Simulation summary

LiGaS2 in Pmn21
functional: PET-OMat-S+D3(BJ) (machine-learned potential)
volume: 19.6 Å³/atom
experimental value: LiGaS2 (Pna21): volume 19.90 Å³/atom (diffraction)

Ga4C in P-43m
functional: rev-vdW-DF2
density: 5.911 g/cm³
mean distance to the nearest neighbour: 2.052 Å
lattice constant a: 4.340 Å
mean distance from the C site to its 4 nearest neighbours: 2.052 Å

Ag2Cu3AuSn2 in Pm
functional: r2SCAN
density of states within about 0.2 eV of the Fermi level: 0.249 states/eV per atom

Li6CuAl in P-6m2
functional: r2SCAN
remark: doubtful
lattice constant a: 5.656 Å
mean distance to the nearest neighbour: 2.745 Å